Calculated properties

We ran PBE on Pd$_{5}$Al$_{3}$ (Pbam, no. 55) (ε$_{biax}$ = -1.5% in the (010) plane) and found that its calculated bandgap is 0.0 eV.
We ran r2SCAN on hexagonal lanthanum oxysulfide (+2.4% [0001] uniaxial strain, lateral dimensions fixed) and found that its calculated bandgap is 3.3 eV.
When GeSb$_{2}$S$_{4}$ (I-4m2, no. 119) (P = 3 GPa) is calculated with PBEsol, the unit-cell edge length a is 5.346 Å, the lattice parameter c is 10.53 Å, the density is 4.904 g cm⁻³, the mean nearest-neighbour (NN) spacing is 2.638 Å and the mean radius of the first coordination shell around the sulfur site is 2.666 Å.
We ran LDA on cesium hexafluorosilicate (Cs$_{2}$SiF$_{6}$) (Fm-3m, no. 225) (+1% [111] uniaxial strain) and found that its calculated bandgap is 7.4 eV.
We ran PBEsol on CsNaH2 (R-3m) and found that its density is 3.086 g cm⁻³, its mean nearest-neighbour (NN) spacing is 2.682 Å, its unit-cell edge length a is 3.839 Å, its lattice parameter c is 19.98 Å and its mean distance d$_{avg}$ of the 6 nearest atoms from the Na site is 2.577 Å.
When Zr$_{3}$Bi (P6$_{3}$/mmc, no. 194) is calculated with r2SCAN, the atomic volume is 23 Å³ per atom.
When ordered Al$_{0.5}$Ga$_{0.5}$ (P4/mmm, no. 123) is calculated with MACE-MPA-0 (machine-learned potential) (remark: without LO-TO splitting), the highest optical phonon frequency at Γ is 218 cm⁻¹.
We ran PBEsol on manganese disulfide (MnS$_{2}$) (Fd-3m, no. 227) (alternating spin-up and spin-down (001) planes) and found that its density of states N(E) averaged over approximately E$_{F}$ ± 0.4 eV is 0.388 states/eV per atom, its maximum site-projected spin moment is 2.587 μB and its energy relative to the FM-initialized state is 26.89 meV per Mn atom. As measured, MnS2 (Pa-3) has an ordered moment of 5 μB (for Mn, 4.2 K).
When HfSnO$_{4}$ (Cmmm, no. 65) (ε$_{biax}$ = +3% in the (001) plane) is calculated with PBEsol, the atomic volume is 13 Å³ per atom.
We ran WC on W$_{2}$MoSe$_{9}$ (Cmmm, no. 65) and found that its E$_{form}$ is 0.2 eV/atom.
We ran revTPSS on a sheet of HfSnS$_{4}$ and found that its calculated bandgap is 0.4 eV.
When cubic strontium titanate (Pm-3m, no. 221) (+1% [110] uniaxial strain) is calculated with PET-MAD-S 1.6 (machine-learned potential), the atomic volume is 12 Å³ per atom. Experiment gives unstrained SrTiO3 (Pm-3m) a volume of 11.91 Å³/atom (diffraction).
When Pb3S2Se (C2/m) is calculated with PBE, the minimum first-shell coordination distance d$_{min}$ of Se is 3.068 Å and the longest Se–neighbour distance in the first coordination sphere is 3.112 Å.
We ran LDA on wurtzite cadmium telluride (-0.5% [1-100] uniaxial strain) and found that its harmonic mean of the directional hole effective masses is 0.155 m0, its strain energy is 0.108 meV/atom and its uniaxial stress σ (positive in tension) is -0.204 GPa. Experimentally, unstrained CdTe (F-43m) has a hole mass of 0.72 mₑ (of the heavy hole).
When Ru$_{2}$Co$_{2}$NiSi$_{10}$ (Cm, no. 8) (ε$_{biax}$ = +3% in the (001) plane) is calculated with MACE-MPA-0 (machine-learned potential), the atomic volume is 14 Å³ per atom.
We ran PBEsol on barium fluoride (BaF$_{2}$) (Fm-3m, no. 225) (fixed SrF$_{2}$ cell) and found that its calculated bandgap is 7.4 eV. When unstrained BaF2 (fluorite, Fm-3m) is measured, the band gap is 10.59 eV (low temperature).
When orthorhombic ruthenium diboride (ε$_{biax}$ = +2.4% in the (001) plane) is calculated with MACE-MPA-0 (machine-learned potential), the atomic volume is 9 Å³ per atom. When unstrained RuB2 (Pmmn) is measured, the volume is 8.97 Å³/atom (diffraction).
When a sheet of ZnO (+1.5% biaxial strain in its plane) is calculated with r2SCAN, the strain energy is 10.58 meV/atom and the mean in-plane stress (σ$_{xx}$ + σ$_{yy}$)/2 (negative in compression) is 2.693 N/m.
When Au$_{3}$AgSn$_{4}$ (Pmma, no. 51) is calculated with PBEsol, the density of states N(E) averaged over approximately E$_{F}$ ± 0.4 eV is 0.369 states/eV per atom.
When InBGe (P63/mmc) is calculated with PBEsol, the E$_{form}$ is 0.4 eV/atom.
We ran LDA on ScCu$_{2}$InO$_{4}$ (P-3m1, no. 164) (ε$_{biax}$ = +1% in the (0001) plane) and found that its atomic volume is 13 Å³ per atom.
When ZrIr$_{3}$B$_{2}$ (P6/mmm, no. 191) is calculated with PBE, the atomic volume is 13 Å³ per atom.
We ran PBE+D3(BJ) on ordered Hf$_{0.5}$Zr$_{0.5}$Cl$_{3}$ (P312, no. 149) (P = 1.5 GPa) and found that its atomic volume is 23 Å³ per atom.
When In$_{2}$AlP$_{2}$Sb (I-4m2, no. 119) is calculated with HSE06@PBE, the calculated direct gap E$_{g}$,dir is 0.889 eV.
We ran PET-OMat-S (machine-learned potential) on Ti2CoNiGe2 (Pmn21) (+2.4% biaxial strain in the (001) plane) and found that its strain energy is 10.55 meV/atom and its mean in-plane stress (negative in compression) is 4.961 GPa.
We ran SevenNet-l3i5+D3(BJ) (machine-learned potential) on ordered Si$_{2.75}$Ge$_{0.25}$N$_{4}$ (P1, no. 1) and found that its incompressibility is 219 GPa.
When wurtzite aluminum nitride (P6$_{3}$mc, no. 186) (ε$_{biax}$ = +0.8% in the (10-10) plane) is calculated with LDA, the lattice parameter c is 4.972 Å, the density is 3.318 g cm⁻³, the mean nearest-neighbour (NN) spacing is 1.876 Å, the minimum first-shell coordination distance d$_{min}$ of Al is 1.876 Å, the longest Al–neighbour distance in the first coordination sphere is 1.893 Å and the out-of-plane strain ε$_{⊥}$ for the (10-10) orientation is -0.496 %. Measurements on AlN (hexagonal, P63mc) find a = 3.111, c = 4.974 Å (ceramic, after sintering at 4.95 GPa and 1700 C, X-ray diffraction). Measurements on unstrained AlN (hexagonal, P63mc) find a density of 3.26 g/cm³ (theoretical).
We ran PBEsol on iron palladium (FePd) (P3m1, no. 156) and found that its atomic volume is 13 Å³ per atom.
We ran PBE on Si$_{4}$C$_{3}$Ge (P-4m2, no. 115) and found that its density of states N(E) averaged over approximately E$_{F}$ ± 0.2 eV is 0.181 states/eV per atom.
When Zr$_{4}$Co$_{7}$Ge$_{6}$ (Im-3m, no. 229) (+0.5% [110] uniaxial strain) is calculated with PET-OMAD-S (machine-learned potential), the strain energy is 0.294 meV/atom and the uniaxial stress σ (positive in tension) is 1.353 GPa.
We ran PET-MAD-S 1.6 (machine-learned potential) on MgSO4 (Cmcm) (-0.75% uniaxial strain along [010]) and found that its atomic volume is 11 Å³ per atom. In experiments on unstrained MgSO4 (Cmcm), the volume is 11.03 Å³/atom (300 K, diffraction).
We ran PBEsol on ordered WGe$_{0.5}$Si$_{0.5}$O$_{4}$ (Cmm2, no. 35) and found that its atomic volume is 10 Å³ per atom.